Simulation summary

S₂W (R-3m) by r2SCAN+rVV10 (remark: doubtful: it includes the strain energy of another functional's geometry) => formation energy -0.65 eV per atom [experimental value: S2W (P63/mmc): formation enthalpy = -259.4 kJ/mol (thermochemical tables)]
h-BN (P6₃/mmc), (0001) biaxial strain, ε = +1% by DFT (r2SCAN) => calculated energy band gap 4.03 eV [experimental value: unstrained BN (hexagonal (α-BN), P63/mmc): band gap = 6.0 eV (approximate)]
KLaHf2O6 (Pmm2) by DFT-PBEsol => formation energy -3.37 eV per atom
GeIn₆N₈Zn (P3m1), +3.38% shear, axes [1-100] and [0001] by SevenNet-0 (machine-learned potential) => E_strained − E_unstrained 2.472 meV per atom, shear stress τ 1.563 GPa